Computed values

- ordered Ba$_{0.5}$Sr$_{0.5}$HgSb [P$\bar{3}$m1, #164], at 6 gigapascals: SOGGA volume 26.3 Å³/atom
- trifluoromethyl iodide (CIF$_3$) [Cmc2$_1$, #36], under biaxial strain of -0.75% in the (010) plane: r²SCAN+D3(BJ) volume 19.2 Å³/atom
- CdSnSb2 [Amm2]: DFT (PBEsol) volume 34.4 Å³/atom
- Au$_3$Mg [I4/mmm, #139]: EAM (force field) volume 17.6 Å³/atom; vs measured: Au3Mg (Cmcm): volume = 16.92 Å³/atom (diffraction)
- chalcopyrite silver gallium telluride, uniaxially strained by -0.5% along [110]: hybrid DFT (HSE06) volume 30.8 Å³/atom; vs measured: unstrained AgGaTe2 (I-42d): volume = 29.51 Å³/atom (diffraction)
- ordered Cs$_2$AgP$_{0.5}$As$_{0.5}$ [Amm2, #38]: DFT (PBEsol) volume 34.2 Å³/atom
- Zr$_3$Sc$_3$Rh$_4$In$_6$ [Amm2, #38]: DFT (r2SCAN) volume 19.9 Å³/atom
- tin(II) selenide (SnSe) [I4/m, #87], at 2 gigapascals: DFT (r2SCAN) volume 30.8 Å³/atom; vs measured: SnSe (Fm-3m) at ambient pressure: volume = 27.27 Å³/atom (diffraction)
- Ti$_2$W$_3$Ni [C2, #5], at 8 gigapascals: HSE12s volume 14.8 Å³/atom
- Sc$_4$In$_3$N$_7$ [I4/mmm, #139], under biaxial strain of -0.5% in the (001) plane: DFT (PBEsol) volume 11.7 Å³/atom
- Ti$_{12}$CO$_3$N$_2$ [Cmm2, #35], at 10 gigapascals: DFT (r2SCAN) volume 11.8 Å³/atom
- Ba$_2$MgB$_2$O$_6$ [R$\bar{3}$m, #166]: vdW-DF-cx volume 12.4 Å³/atom; vs measured: volume = 12.38 Å³/atom (diffraction)